Calculated properties

The (100) surface of HfTiO4 (P-421m) (7.0 Å film) was studied in DFT-PBE, where its ionization potential equals 7.35 eV.
Within DFT-PBEsol, a Sc dopant on an Y site in A-type yttrium oxide (P3̄m1, No. 164) (on 1 of 18 sublattice sites) (remark: doubtful: it includes the strain energy of another functional's geometry) is found to have an energy of substitution of 0.34 eV.
Within DFT (LDA), a 2D slab of monoclinic Hf₃S₂Se₂Te₂ (C2/m, No. 12) (2 monolayers) (remark: doubtful: the average over energy may be far from the value at the Fermi level itself, and can even change the other way) is found to have an electronic density of states near the Fermi level (within about 0.2 eV) of 0.114 states/eV per atom.
Within SevenNet-l3i5 (machine-learned potential), orthorhombic GeNi₂Si (Pmn2₁, No. 31) is found to have a K0 of 158 GPa.
the rhombohedral CdHgS₂ (112̄0) surface (R3m, No. 160) (d_slab = 6.3 Å) was studied in DFT-PBEsol, where its ionization potential equals 5.78 eV.
Within DFT-PBEsol, a (110)-oriented film of RuAl (ruthenium aluminide) (~11 Å thick, outermost Al replaced by Ge) is found to have an electronic density of states near the Fermi level (within about 0.2 eV) of 0.824 states/eV per atom.
the orthorhombic Al₃NbPt₂ (1 1 0) surface (Pmc2₁, No. 26) (d_slab = 11.2 Å) was studied in DFT-r2SCAN, where its electronic density of states near the Fermi level (within about 0.2 eV) equals 0.493 states/eV per atom.
A 2D slab of beta-lead(II) oxide (Pbcm, No. 57) (2 monolayers) was studied in PBE+D3(BJ) (remark: doubtful), where its harmonic mean of the directional hole effective masses equals 1.798 m₀.
The (11-20) surface of CdHgZn2S4 (P3m1) (3.9 Å film) was studied in DFT-r2SCAN, where its electron affinity (EA) equals 3.56 eV.
the hexagonal CoCu (112̄0) surface (P6̄m2, No. 187) (d_slab = 3.7 Å) was studied in DFT-PBEsol, where its surface energy equals 2.35 J/m^2.
Within DFT-PBE, a (111)-oriented film of CoSi₂ (cobalt disilicide) (~12 Å thick, outermost Si replaced by Ti) is found to have a WF of 2.98 eV.
A neutral Hf antisite on the Zr site in rhombohedral CHf₂N₃Zr₂ (R3̄m, No. 166) (calculated in a cell of 32 atoms) was studied in DFT-PBE, where its electronic density of states near the Fermi level (within about 0.4 eV) equals 0.290 states/eV per atom.
Within DFT (LDA), tetragonal N₅Ti₄Zr (I4/mmm, No. 139) is found to have a V/N of 9.7 Å3/atom.
Ni (nickel) was studied in DFT-PBEsol, where its electronic density of states near the Fermi level (within about 0.4 eV) equals 1.510 states/eV per atom, its DOS spin polarization near EF equals -66.25 %, its shear modulus (VRH average) equals 111.6 GPa, its Young's modulus (Voigt–Reuss–Hill average) equals 288.3 GPa, its stiffness matrix element C11 equals 323.4 GPa and its stiffness matrix element C12 equals 185.1 GPa. In experiments on it, the shear modulus is 76 GPa (fcc), the Young's modulus is 210 GPa (fcc), the C11 is 248.1 GPa (fcc, 298 K) and the C12 is 154.9 GPa (single crystal, 300 K).
InP (indium phosphide) was studied in DFT-PBE, where its electron band mass equals 0.04 m₀. In the lab, InP (F-43m) shows an electron mass of 0.077 m_e (conductivity).
the orthorhombic Ge₂N₃Na (1 1 0) surface (Cmc2₁, No. 36) (d_slab = 15.1 Å) was studied in r²SCAN+rVV10, where its electron affinity (EA) equals 2.24 eV.